Li$_4$ICl$_3$ [Pm-3m, #221]; DFT-PBEsol; volume per atom: 19.0 Å3/atom
ZnGeN$_2$ [R-3m, #166], +1% biaxial strain parallel to (0001); DFT-PBEsol; volume per atom: 9.6 Å3/atom; vs experiment: unstrained ZnGeN2 (Pna21): volume 11.40 Å³/atom (diffraction)
purple plague (AuAl$_2$), +1% biaxial strain parallel to (001); EAM (force field); volume per atom: 19.7 Å3/atom; vs experiment: unstrained AuAl2 (Fm-3m): volume 18.00 Å³/atom (diffraction)
gamma-CuBr [F-43m, #216]; DFT (LDA); volume per atom: 20.8 Å3/atom; vs experiment: volume 23.09 Å³/atom (diffraction)
InGaN2 [R-3m], -2% biaxial strain in the (0001) plane; PET-OMat-S (machine-learned potential); volume per atom: 11.1 Å3/atom
Ta$_2$VNbC$_2$ (tantalum vanadium niobium carbide) [P3m1, #156]; MACE-MPA-0 (machine-learned potential); volume per atom: 13.3 Å3/atom
YGaN$_2$ (yttrium gallium nitride) [I-42d, #122]; DFT-PBEsol; volume per atom: 13.0 Å3/atom
intermetallic CuAl$_3$ [Cmmm, #65]; DFT (LDA); volume per atom: 14.2 Å3/atom
B2 MgLa [Pm-3m, #221]; DFT-PBE; volume per atom: 31.1 Å3/atom; vs experiment: volume 31.05 Å³/atom (diffraction)
Rb$_2$O$_6$IBr [R3m, #160]; PET-OMAD-S (machine-learned potential); volume per atom: 18.1 Å3/atom
rhombohedral GeSe; PET-OMAD-S (machine-learned potential); volume per atom: 22.0 Å3/atom; vs experiment: GeSe (Pnma): volume 22.91 Å³/atom (diffraction)
Sn$_2$O (tin oxide) [P-3m1, #164]; DFT-PBEsol; volume per atom: 18.9 Å3/atom
InAlP$_2$ (indium aluminum phosphide) [P-4m2, #115], +0.8% [110] uniaxial strain; PET-OMat-S (machine-learned potential); volume per atom: 23.5 Å3/atom
rutile SnO$_2$ [P4$_2$/mnm, #136]; PBEsol+D3; volume per atom: 12.4 Å3/atom; vs experiment: volume 11.92 Å³/atom (diffraction)
CdCl2-type CdBr2 [R-3m], at 1 GPa; PBE+D3(BJ); volume per atom: 27.8 Å3/atom
BN [P-6m2, #187]; GFN1-xTB (tight binding); volume per atom: 9.3 Å3/atom; vs experiment: BN (F-43m): volume 5.91 Å³/atom (diffraction)